Within DD-RSH-CAM with spin-orbit coupling, cubic BaSnO3 (space group Pm-3m) is found to have a calculated band-gap energy of 4.19 eV. In the lab, BaSnO3 (Pm-3m) shows a band gap of 3.1 eV (perovskite).
Within r²SCAN, Ba2O4Ti (space group #63) is found to have a calculated density of 4.84 g/cm^3 and a cohesive energy per atom of 6.11 eV per atom. In experiments on Ba2O4Ti (P21/c), the density is 5.3 g/cm³ (pycnometric).
RbAu (space group F-43m) was studied in PBE, where its formation energy equals -0.16 eV per atom.
AgBr3Na2 (space group #129) was studied in optB86b-vdW, where its calculated density equals 4.31 g/cm^3 and its energy relative to competing phases equals 6 meV per atom.
Within r²SCAN, CsFe2N2 (space group I4/mmm) is found to have a largest atomic magnetic moment of 2.52 μB, a magnetic polarization J of 0.00 T, a Fermi-level spin polarization magnitude of 0.0 % and a FM stabilisation energy against the most favourable competing order of -328 meV per magnetic atom.
Within r2SCAN linear response, CsF4Ni (space group #51) is found to have a paramagnetic Curie temperature θ_p from linear-response theory of -92 K.
PaTiU (space group #187) was studied in r²SCAN (remark: the magnetic order is undecided), where its net spin moment equals 0.16 μB per atom.
Mn2NO3P (space group #8) was studied in r2SCAN+rVV10, where its calculated direct band gap equals 2.45 eV.
Within r²SCAN, GaSiTh (space group #109) (without spin polarization) is found to have a G of 41 GPa and a Young's modulus E of 109 GPa.
Lu3FeO6 (space group Amm2) was studied in r²SCAN, where its formation energy equals -3.29 eV per atom.
Within r2SCAN+U, ilmenite-type MnNiO3 is found to have a calculated direct band gap of 2.44 eV. In experiments on MnNiO3 (rhombohedral, R-3), the band gap is 2.2 eV (nanostructure, UV-visible absorption).
BaN4SnW (space group #82) was studied in HSE06, where its calculated direct band gap equals 3.43 eV, its calculated density equals 5.94 g/cm^3 and its energy relative to competing phases equals 132 meV per atom.